DFT results

Within r2SCAN, Ag3 P1 Se4 (Pmn2_1, no. 31) (+3% equibiaxial strain in (001)) is found to have an energy relative to the unstrained cell of 10.15 meV/atom and a mean in-plane stress, positive in tension of 2.178 GPa.
Within PBEsol, Dy2 Ir1 Ru3 Si4 (C222, no. 21) is found to have a lattice constant a of 5.819 Å, a lattice constant b of 9.590 Å, a lattice constant c of 5.819 Å, a density of 9.540 g/cm³ and a mean distance to the nearest neighbour of 2.513 Å.
La1 O3 Y1 (Imma, no. 74) was studied in r2SCAN, where its hole mass (harmonic mean over directions) equals 1.121 m_e.
In experiments on unstrained MnGeO3 (R-3), the ordered moment is 4.6 μB (for Mn, 4.2 K, time-of-flight neutron powder diffraction). MnGeO3 ilmenite ((0001) plane strained biaxially by -1.5%, remaining dimensions unchanged) was studied in r2SCAN, where its largest spin moment on one atom equals 4.490 μB, its energy relative to the unstrained cell equals 7.913 meV/atom and its mean in-plane stress, positive in tension equals -7.936 GPa.